DFT results

1. rhombohedral gallium fluoride: PBEsol average volume per atom 11.7 Å3/atom [lab value: volume 11.77 Å³/atom (293 K, diffraction)]
2. TiTaC2 [R-3m]: PET-OMAD-S (machine-learned potential) average volume per atom 10.4 Å3/atom
3. copper, -2.25% isotropic strain within the (001) plane: ADP (force field) average volume per atom 11.6 Å3/atom [lab value: unstrained Cu (Fm-3m): volume 11.81 Å³/atom (diffraction)]
4. gallium nitride: GFN1-xTB (tight binding) average volume per atom 13.0 Å3/atom [lab value: volume 11.52 Å³/atom (diffraction)]
5. B<sub>2</sub>NP [P3m1], uniaxially strained by +1.6% along [1-100]: PBEsol average volume per atom 8.8 Å3/atom
6. rock-salt TiN [Fm-3m], +2% uniaxial strain along [111]: r2SCAN average volume per atom 9.6 Å3/atom [lab value: unstrained TiN (Fm-3m): volume 9.49 Å³/atom (diffraction)]
7. Al<sub>3</sub>Ag [P-6m2]: EAM (force field) average volume per atom 16.8 Å3/atom
8. antifluorite potassium selenide: PBEsol average volume per atom 36.4 Å3/atom [lab value: volume 37.69 Å³/atom (diffraction)]
9. zinc-blende aluminum phosphide: PBEsol average volume per atom 20.5 Å3/atom
10. rock-salt strontium oxide [Fm-3m]: PBE average volume per atom 17.5 Å3/atom [lab value: volume 14.99 Å³/atom (diffraction)]
11. Al<sub>3</sub>CuAg [P3m1]: EAM (force field) average volume per atom 17.2 Å3/atom
12. Ru<sub>3</sub>SiO<sub>8</sub> [Immm]: PBEsol average volume per atom 9.7 Å3/atom
13. low cristobalite (silica): Vashishta (force field) average volume per atom 13.5 Å3/atom [lab value: volume 14.27 Å³/atom (diffraction)]
14. B2 MgAu [Pm-3m]: PBE average volume per atom 18.1 Å3/atom [lab value: volume 17.48 Å³/atom (diffraction)]
15. ScCo2Si2 [I4/mmm]: PBEsol average volume per atom 13.3 Å3/atom
16. rhodium, under an applied pressure of 15 GPa: PBEsol average volume per atom 12.9 Å3/atom [lab value: Rh (Fm-3m) at ambient pressure: volume 13.75 Å³/atom (diffraction)]